First-principles data

When wolframite-type scandium tantalate [P2/c] is calculated with PBE, the a-axis length is 4.833 Å, the cell length b is 5.749 Å, the c-axis lattice parameter is 5.151 Å, the ρ is 6.730 g/cm^3, the nearest-neighbor distance averaged over all atoms is 1.969 Å and the cell angle beta (conventional cell) is 91.37 deg.
We ran PBE on wurtzite AlN [P63mc] (+1.2% uniaxial strain along [11-20]) and found that its theoretical bandgap is 4.0 eV. Experiment gives unstrained AlN (wurtzite, P63mc) a band gap of 6.23 eV.
We ran PBEsol on LaBiAl2O6 [I-42m] and found that its orientationally averaged effective hole mass (harmonic average) is 1.202 m_e.
We ran PET-OMat-S (machine-learned potential) on δ-tungsten carbide and found that its c44 is 251.6 GPa, its ν_VRH is 0.216, its longitudinal wave speed c_L in a polycrystal is 6.886 km s⁻¹, its transverse wave speed c_T in a polycrystalline solid is 4.146 km s⁻¹ and its elastic Debye temperature θ_D is 621.9 K. Experiment gives it a C44 of 328 GPa (single crystal, ultrasonic pulse-echo), a Poisson's ratio of 0.21 (ceramic), a longitudinal speed of sound of 6655 m/s, or 6.655 km/s, a transverse speed of sound of 4.4 km/s (ceramic, 98.5% dense, sound velocity measurement) and a Debye temperature of 621 K (calorimetric, per gram-atom basis, average or preferred value, low-temperature heat capacity).
When K3Mn2Cl7 [I4/mmm] is calculated with PET-OMat-S (machine-learned potential), the ΔE_f is -1.7 eV atom⁻¹.
When barium calcium tungstate [I4/m] (-1.5% isotropic strain within the (110) plane) is calculated with PBEsol, the electron effective mass m* is 0.80 m_e.
When SrAl2Si2 [P-3m1] is calculated with PBEsol (remark: without LO-TO splitting), the highest optical phonon frequency at Γ is 368 1/cm.
We ran LDA on TiReTe4 [P-6m2] (at 2 GPa) (remark: doubtful) and found that its maximum local spin moment is 0.000 Bohr magnetons.